First-principles data

compound; symmetry; case; theory; remark; maximum zone-center phonon frequency (no LO-TO splitting) [cm⁻¹]; experiment
Mg4TeSe3; Pm-3m; -2% biaxial strain in the (111) plane; r²SCAN; without LO-TO splitting; 288; -
chalcopyrite AgGaS2; I-42d; -0.75% uniaxial strain along [001]; WC; without LO-TO splitting; 356; unstrained AgGaS2 (I-42d): highest zone-centre phonon 368 cm⁻¹ (a transverse E mode)
HfZrTi2P2; I4mm; -; PBEsol; without LO-TO splitting; 388; -
In3AlSbAs3; R3m; -; r²SCAN; without LO-TO splitting; 355; -